When W3MoS8 in P-6m2 is calculated with vdW-DF-cx, the calculated E_g (direct) is 1.537 eV. Experimentally, Mo0.25W0.75S2 (alloy, P63/mmc) has an optical gap of 1.9 eV (1 layer, reflectance contrast at room temperature).
When CeHfO4 in C2/c is calculated with PBEsol, the a is 7.114 Å, the b-axis length is 10.82 Å, the c is 5.177 Å, the ρ is 8.493 g/cm^3, the average nearest-neighbor distance ⟨d_NN⟩ is 2.075 Å and the β (conventional cell) is 131.4 degrees.